Calculated properties

Within GFN1-xTB (tight binding), InGa2N3 (space group I-4m2, no. 119) is found to have an atomic volume of 14.2 Å³/atom. Within GGA-PBE, alpha-vanadia (space group Pmmn, no. 59) (+1% isotropic strain within the (100) plane) is found to have an atomic volume of 13.5 Å³/atom. Measurements on unstrained V2O5 (Pmmn) find a volume of 12.91 Å³/atom (diffraction). Zn3Al2Ge3N8 (space group Pm, no. 6) (-0.8% [100] uniaxial strain) was studied in MACE-MPA-0 (machine-learned potential), where its atomic volume equals 12.3 Å³/atom. Ni2Cu5 (space group R-3m, no. 166) (+2.4% isotropic strain within the (0001) plane) was studied in SevenNet-0 (machine-learned potential), where its atomic volume equals 11.7 Å³/atom. Within PET-OMAD-S (machine-learned potential), SrPbAsI (space group Pmm2) (at 2 GPa) is found to have an atomic volume of 40.9 Å³/atom. Within GGA-PBEsol, Sn5Ge3Si4 (space group P3m1, no. 156) (-3% [1-100] uniaxial strain) is found to have an atomic volume of 26.1 Å³/atom. Within GGA-PBE, cubic perovskite lanthanum aluminum oxide (+1% isotropic strain within the (111) plane) is found to have an atomic volume of 11.3 Å³/atom. In the lab, unstrained LaAlO3 (Pm-3m) shows a volume of 11.08 Å³/atom (diffraction). Within rVV10, ordered Sn0.5Ge0.5Se2 (space group P-3m1, no. 164) is found to have an atomic volume of 25.2 Å³/atom. Within GGA-PBE, ordered Mg0.5Zn0.5O (space group R3m, no. 160) (+1.6% isotropic strain within the (0001) plane) is found to have an atomic volume of 12.5 Å³/atom. Within PBE+U, Cr4GeO8 (space group C2/m) is found to have an atomic volume of 11.7 Å³/atom. KCr3O8 (space group C2/m) was studied in GGA-PBEsol, where its atomic volume equals 14.8 Å³/atom. When it is measured, the volume is 14.89 Å³/atom (diffraction). PtAg (space group P-6m2, no. 187) (+1.5% [0001] uniaxial strain) was studied in PET-OMat-S (machine-learned potential), where its atomic volume equals 16.6 Å³/atom. GaAl2P2As (space group Imm2) was studied in r²SCAN, where its atomic volume equals 21.2 Å³/atom. LiLaAg2 (space group P4/mmm, no. 123) (+0.8% [110] uniaxial strain) was studied in GGA-PBE, where its atomic volume equals 23.9 Å³/atom. Within PET-OMat-S+D3(BJ) (machine-learned potential), ordered In0.5Ga0.5Se (space group P-6m2, no. 187) is found to have an atomic volume of 26.8 Å³/atom. GeSi3 (space group R3m) (at 1 GPa) was studied in GFN1-xTB (tight binding), where its atomic volume equals 22.3 Å³/atom.